DFT results

crystal  space group  functional  B0 [GPa]  experiment
SnGeF4  P21  r2SCAN+rVV10  21  -
NaB5C  P4mm  DFT (r2SCAN)  157  -
Ba2ZnPoO6  Fm-3m  DFT (r2SCAN)  123  -
La2IrTe  R-3m  r2SCAN+rVV10  70  -
SnSi2O6  P-1  r2SCAN+rVV10  78  -
Ba4NiFeMo2O12  P4/mmm  DFT (r2SCAN)  147  -
hexagonal gallium monosulfide  -  r2SCAN+rVV10  36  bulk modulus 37 GPa
SnAs2O7  P21  DFT (r2SCAN)  51  -
Fe2AlB2  Cmmm  DFT (r2SCAN)  231  bulk modulus 162.4 GPa (298 K, mechanical resonance)
TaZnGa2  P4/mmm  DFT (r2SCAN)  139  -
chromium(III) carbodiimide  R-3c  DFT (r2SCAN)  107  -
FePd2  I4/mmm  DFT (r2SCAN)  178  -
NbV2O6  P42/mnm  DFT (r2SCAN)  239  -
Mg5Bi2Te2  I-42d  r2SCAN+rVV10  37  -
PtInSn  F-43m  r2SCAN+rVV10  114  -
CoV3O9  C2/c  DFT (r2SCAN)  53  -
Pt2Zn  P-3m1  DFT (r2SCAN)  218  -
CuBe2GaSe4  I-4  DFT (r2SCAN)  75  -
K3Cu2GeP3  Cmcm  DFT (r2SCAN)  47  -
BaZn3(NH2)3F5  P1  DFT (r2SCAN)  21  -
Ni2MoO6  Pbcn  r2SCAN+U  194  -
BaLa2Si28N40  P1  DFT (r2SCAN)  165  -
diniobium pentoxide  Pnma  DFT (r2SCAN)  70  -
uranyl dichloride  Pnma  r2SCAN+rVV10  33  -